1. CoAgCuPd (space group P3m1), +0.8% biaxial strain in the (0001) plane: PBEsol average volume per atom 14.9 Å3/atom
2. AlCuAgPt (space group No. 47), +2% biaxial strain in the (001) plane: EAM (force field) (remark: doubtful: it relaxed to a cell whose proportions differ from the given one's by over 8%) average volume per atom 14.8 Å3/atom
3. Zn$_{2}$HgCdS$_{4}$ (space group No. 1), Cm order with 46% unlike pairs: PBEsol average volume per atom 22.1 Å3/atom
4. Zn$_{2}$Ga$_{2}$InAlO$_{8}$ (space group No. 6), -1.5% uniaxial strain along [100]: PBEsol average volume per atom 10.9 Å3/atom
5. TiW2NbSi4 (space group Pmm2), -1% uniaxial strain along [010]: BLYP (remark: doubtful: it relaxed to a cell whose proportions differ from the given one's by over 8%) average volume per atom 16.1 Å3/atom
6. Si$_{2}$GeSn (space group No. 187), +1.2% biaxial strain in the (0001) plane: GFN1-xTB (tight binding) average volume per atom 25.0 Å3/atom
7. TiGe$_{2}$O$_{6}$ (space group No. 21): SevenNet-0 (machine-learned potential) average volume per atom 18.1 Å3/atom
8. In2Ga3AlSb6 (space group P3m1): PBE+D3(BJ) average volume per atom 31.4 Å3/atom
9. GaB$_{5}$N$_{4}$P$_{2}$ (space group No. 156): PBE+D3(BJ) average volume per atom 11.6 Å3/atom
10. Zn$_{7}$MgS$_{6}$Se$_{2}$ (space group No. 156), +1.5% biaxial strain in the (0001) plane: PET-OMat-S (machine-learned potential) average volume per atom 21.8 Å3/atom
11. C15 Zn$_{2}$Zr (space group No. 227): r2SCAN average volume per atom 16.5 Å3/atom; vs expt.: volume 16.86 Å³/atom (diffraction)
12. GeC$_{4}$Si$_{3}$ (space group No. 156): GFN1-xTB (tight binding) average volume per atom 11.7 Å3/atom
13. NbVO$_{4}$ (space group No. 65), +1% biaxial strain in the (100) plane: MACE-MPA-0 (machine-learned potential) average volume per atom 11.8 Å3/atom
14. Mn6ZnSnC2 (space group P4/mmm), +3.6% uniaxial strain along [100]: PBEsol average volume per atom 11.4 Å3/atom
15. AlGaO$_{3}$ (space group No. 161), +1.6% biaxial strain in the (0001) plane: MACE-MPA-0 (machine-learned potential) average volume per atom 9.5 Å3/atom
16. GST (space group No. 2), P-1 order with 50% unlike pairs: PBE average volume per atom 32.9 Å3/atom
17. NbTi$_{2}$HfN$_{4}$ (space group No. 99), +0.75% biaxial strain in the (100) plane: PBEsol average volume per atom 10.3 Å3/atom
18. Sn$_{6}$S$_{3}$SeTe$_{2}$ (space group No. 12): PET-MAD-S 1.6 (machine-learned potential) average volume per atom 27.8 Å3/atom
19. CoMoW$_{2}$ (space group No. 225), +1.6% uniaxial strain along [111]: SevenNet-0 (machine-learned potential) average volume per atom 14.9 Å3/atom
20. Ni$_{3}$Pt$_{3}$FeMn (space group No. 115): PBE average volume per atom 13.3 Å3/atom
21. ZrTiSrBaO$_{6}$ (space group No. 216): PBE average volume per atom 13.8 Å3/atom
22. W$_{2}$NbTaSe$_{8}$ (space group No. 25): rev-vdW-DF2 average volume per atom 21.3 Å3/atom
23. Ga$_{2}$In$_{2}$As$_{3}$Sb (space group No. 160), +0.75% uniaxial strain along [0001]: GFN1-xTB (tight binding) average volume per atom 26.7 Å3/atom
24. Al$_{3}$GaO$_{6}$ (space group No. 8), +1% uniaxial strain along [100]: PBE average volume per atom 10.1 Å3/atom
25. Ni$_{5}$PtMn$_{2}$ (space group No. 123): r2SCAN average volume per atom 11.9 Å3/atom
26. Rb2Fe3Ge5O14 (space group P-1): PBE+U average volume per atom 14.3 Å3/atom
27. AlIr$_{2}$Mg (space group No. 225): PW91 average volume per atom 14.3 Å3/atom
28. Pb$_{4}$Ag$_{4}$Gd$_{3}$ (space group No. 12): PBE+U average volume per atom 25.5 Å3/atom
29. Sn$_{2}$CuAu (space group No. 58), -1.5% biaxial strain in the (100) plane: PET-OMat-S (machine-learned potential) average volume per atom 21.4 Å3/atom
30. W$_{3}$NbSe$_{6}$Te$_{2}$ (space group No. 6), +0.8% uniaxial strain along [010]: PBE+D3(BJ) average volume per atom 21.4 Å3/atom
31. WO3 (space group P4/nmm): PET-OMat-S (machine-learned potential) (remark: doubtful) average volume per atom 14.3 Å3/atom; vs expt.: volume 13.83 Å³/atom (diffraction)
32. SnRh (space group No. 194): CHGNet 0.3.0 (machine-learned potential) average volume per atom 19.6 Å3/atom; vs expt.: SnRh (P213): volume 16.92 Å³/atom (diffraction)